First-principles data

r2SCAN gives Ir4N (space group Pm-3m) a D(E) averaged from about 0.2 eV below to about 0.2 eV above EF of 1.368 states/eV per atom.

r2SCAN gives BaSr2CaPt (space group P4/mmm) a D(E) averaged from about 0.2 eV below to about 0.2 eV above EF of 0.689 states/eV per atom, a direction-averaged ωp of 2.555 eV and an orientation-averaged ρλ product of 32.72 10⁻¹⁶ Ω m².

HISS+SOC predicts that Sr2GaSi3 (space group Pmm2) has a D(E) averaged from about 0.2 eV below to about 0.2 eV above EF of 0.328 states/eV per atom.

HSE06 gives Ti2RuMoN4 (space group P-6m2) (in the unit cell of Ti2NbMoN4) a D(E) averaged from about 0.2 eV below to about 0.2 eV above EF of 0.416 states/eV per atom.

WC predicts that CaCu2As2 (space group P-3m1) has a D(E) averaged from about 0.2 eV below to about 0.2 eV above EF of 0.582 states/eV per atom.

rMS-RPBEl gives La3Cu (space group P4/mmm) a D(E) averaged from about 0.2 eV below to about 0.2 eV above EF of 1.387 states/eV per atom and an average vF of 3.265 10⁵ m/s.

LDA predicts that AgIrZn2 (space group I-4m2) (in the unit cell of MgIrZn2) has a D(E) averaged from about 0.2 eV below to about 0.2 eV above EF of 0.437 states/eV per atom and an average vF of 5.990 10⁵ m/s.

r2SCAN predicts that LaPd2Au (space group P4/mmm) has a D(E) averaged from about 0.2 eV below to about 0.2 eV above EF of 0.234 states/eV per atom and an average vF of 6.129 10⁵ m/s.

LDA predicts that molybdenum(IV) sulfide (space group R-3m) has a D(E) averaged from about 0.2 eV below to about 0.2 eV above EF of 0.455 states/eV per atom and an average vF of 3.618 10⁵ m/s.

vdW-DF3-opt1 predicts that GaAlNAs (space group P-4m2) has a D(E) averaged from about 0.2 eV below to about 0.2 eV above EF of 0.138 states/eV per atom.

LDA predicts that MgScCuPt (space group P4mm) has a D(E) averaged from about 0.2 eV below to about 0.2 eV above EF of 0.508 states/eV per atom.

BLYP predicts that BaFeRhP2 (space group I-4m2) (+0.5% uniaxial strain along [001]) has a D(E) averaged from about 0.2 eV below to about 0.2 eV above EF of 0.435 states/eV per atom.

PBEsol+D3(BJ) predicts that ordered CuS0.25Se0.25Te0.5 (space group P3m1) (under biaxial strain of +3% in the (10-10) plane, other dimensions fixed) has a D(E) averaged from about 0.2 eV below to about 0.2 eV above EF of 0.811 states/eV per atom.

PBEsol gives L12 TaCo3 (space group Pm-3m) (ε_biax = -0.75% in the (001) plane) a D(E) averaged from about 0.2 eV below to about 0.2 eV above EF of 0.962 states/eV per atom, an average vF of 2.586 10⁵ m/s, a ΔE vs. the undeformed cell of 1.723 meV atom⁻¹ and a mean in-plane stress σ∥ (positive = tensile) of -3.247 GPa.

r2SCAN gives Cu2SiSeS3 (space group P1) a D(E) averaged from about 0.2 eV below to about 0.2 eV above EF of 0.831 states/eV per atom.

LDA predicts that Rh3CuGa2 (space group P-3m1) has a D(E) averaged from about 0.2 eV below to about 0.2 eV above EF of 0.510 states/eV per atom.

r2SCAN gives B2 CoGa (space group Pm-3m) (uniaxially strained by +2% along [001], zero transverse strain) (remark: doubtful: the average over energy may be far from the value at the Fermi level itself, and can even change the other way) a D(E) averaged from about 0.2 eV below to about 0.2 eV above EF of 0.618 states/eV per atom and an average vF of 2.656 10⁵ m/s.

MN12-SX gives Zr2CuHg (space group P4/mmm) a D(E) averaged from about 0.2 eV below to about 0.2 eV above EF of 0.662 states/eV per atom and an average vF of 6.021 10⁵ m/s.

vdW-DF-cx predicts that Mg2ScSn (space group P4/mmm) (under biaxial strain of +2.4% in the (001) plane, other dimensions fixed) has a D(E) averaged from about 0.2 eV below to about 0.2 eV above EF of 0.400 states/eV per atom, an average vF of 6.098 10⁵ m/s, a ΔE vs. the undeformed cell of 11.09 meV atom⁻¹ and a mean in-plane stress σ∥ (positive = tensile) of 3.353 GPa.

LDA gives Nb4B2SnS (space group P-6m2) a D(E) averaged from about 0.2 eV below to about 0.2 eV above EF of 0.390 states/eV per atom.

LDA (VWN) predicts that hexagonal Mn3Ge (-1.5% uniaxial deformation along [0001]) has a D(E) averaged from about 0.2 eV below to about 0.2 eV above EF of 1.542 states/eV per atom, a spin polarisation in the vicinity of the Fermi level of -20.96 % and a highest spin moment of any atom of 2.092 Bohr magnetons. As measured, unstrained Mn3Ge (hexagonal, breathing kagome, P63/mmc) has an ordered moment of 2.2 μB (for Mn, 10 K, polarized neutron diffraction).

PBEsol predicts that Ti4InC2Se (space group P-6m2) has a D(E) averaged from about 0.2 eV below to about 0.2 eV above EF of 0.270 states/eV per atom, a Voigt–Reuss–Hill shear modulus of 115.5 GPa, an E_Hill of 276.7 GPa, a second-order elastic constant C11 of 315.9 GPa, a second-order elastic constant C12 of 76.22 GPa and a second-order elastic constant C13 of 75.91 GPa.

PBEsol gives SrRu2SiP (space group I4mm) a D(E) averaged from about 0.2 eV below to about 0.2 eV above EF of 0.453 states/eV per atom, a Voigt–Reuss–Hill shear modulus of 76.23 GPa, an E_Hill of 180.5 GPa, a second-order elastic constant C11 of 249.1 GPa, a second-order elastic constant C12 of 97.89 GPa and a second-order elastic constant C13 of 47.52 GPa.

r2SCAN predicts that AgPt2Zn (space group I-4m2) (in the unit cell of RhPt2Zn) has a D(E) averaged from about 0.2 eV below to about 0.2 eV above EF of 0.495 states/eV per atom, an average vF of 5.221 10⁵ m/s, a direction-averaged ωp of 5.606 eV, a basal-plane Drude plasma energy ħω_p of 5.250 eV, an ωp ∥ c of 6.257 eV and an orientation-averaged ρλ product of 10.64 10⁻¹⁶ Ω m².

PBEsol predicts that Zn4OTe3 (space group P-43m) (ε_biax = +1.5% in the (001) plane) (remark: doubtful) has a D(E) averaged from about 0.2 eV below to about 0.2 eV above EF of 0.236 states/eV per atom.

HSE06 predicts that LaPdIrGe2 (space group I-4m2) (in the unit cell of LaCoIrGe2) has a D(E) averaged from about 0.2 eV below to about 0.2 eV above EF of 0.522 states/eV per atom.

rev-vdW-DF2 gives LiCu3 (space group Pm-3m) (shear strain of +3.6% between the [110] and [001] directions) (remark: doubtful) a D(E) averaged from about 0.2 eV below to about 0.2 eV above EF of 0.349 states/eV per atom and an average vF of 7.254 10⁵ m/s.

r2SCAN predicts that BaPt3Si2 (space group P6/mmm) has a D(E) averaged from about 0.2 eV below to about 0.2 eV above EF of 0.487 states/eV per atom, a direction-averaged ωp of 5.622 eV, a basal-plane Drude plasma energy ħω_p of 4.419 eV, an ωp ∥ c of 7.467 eV, an orientation-averaged ρλ product of 12.72 10⁻¹⁶ Ω m² and an in-plane ρλ product of 17.05 10⁻¹⁶ Ω m².

LDA gives Ta2PtGa3 (space group R-3m) (in the unit cell of Ta2PtCu3) a D(E) averaged from about 0.2 eV below to about 0.2 eV above EF of 0.346 states/eV per atom.

PBEsol predicts that ordered Ga0.6In0.4P0.8Sb0.2 (space group Imm2) (in the unit cell of Ga3In2As4Sb) has a D(E) averaged from about 0.2 eV below to about 0.2 eV above EF of 0.046 states/eV per atom.

LDA predicts that ordered TiIn0.5Ga0.5 (space group P4/mmm) has a D(E) averaged from about 0.2 eV below to about 0.2 eV above EF of 0.792 states/eV per atom and an average vF of 3.145 10⁵ m/s.

r²SCAN+rVV10 gives WSnS2Se2 (space group P-3m1) a D(E) averaged from about 0.2 eV below to about 0.2 eV above EF of 0.241 states/eV per atom.